Calculated properties

With HSE06, we obtain for an As dopant on a Mg site (4-fold site) in low-pressure Mg<sub>3</sub>BN<sub>3</sub> (on 1 of 18 sublattice sites) a calculated largest gap near E<sub>F</sub> of 1.927 eV, a calculated energy gap between occupied and unoccupied states of 0.000 eV, a total magnetization of the cell of 1 μB and a maximum spin magnetic moment on a single atom of 0.131 μB.
With DD-r2SCANH, we obtain for the neutral B interstitial in rhombohedral TiRuO<sub>3</sub> [R-3] (40-atom supercell) a calculated largest gap near E<sub>F</sub> of 0.860 eV, a calculated energy gap between occupied and unoccupied states of 0.860 eV, a total magnetization of the cell of 1 μB and a maximum spin magnetic moment on a single atom of 0.531 μB.
In the lab, undoped Ga2O3 (monoclinic, C2/m) shows a band gap of 4.9 eV. Calculations on an In dopant on a Ga site (6-fold site) in hexagonal Ga<sub>2</sub>O<sub>3</sub> [P6<sub>3</sub>/mmc] (on 1 of 16 sublattice sites) with GLLB-SC yield a calculated largest gap near E<sub>F</sub> of 4.095 eV and a calculated energy gap between occupied and unoccupied states of 4.095 eV.
When BiTaO4 (P-1) is measured, the band gap is 3.06 eV (powder, UV-vis diffuse reflectance). With N12-SX, we obtain for triclinic BiTaO<sub>4</sub> a calculated largest gap near E<sub>F</sub> of 4.454 eV and a calculated energy gap between occupied and unoccupied states of 4.454 eV.